[r2SCAN] silicon: average volume per atom = 20.1 Å³/atom; vs experiment: volume 20.02 Å³/atom (298 K, diffraction)
[PBEsol] In2AlSb3 in P3m1: average volume per atom = 32.6 Å³/atom
[PBEsol] W2MoO9 in Cmmm, biaxial ε∥ = +1.5%, (100) plane: average volume per atom = 15.3 Å³/atom
[r2SCAN] C15 ScAl2, P = 2.5 GPa: average volume per atom = 17.5 Å³/atom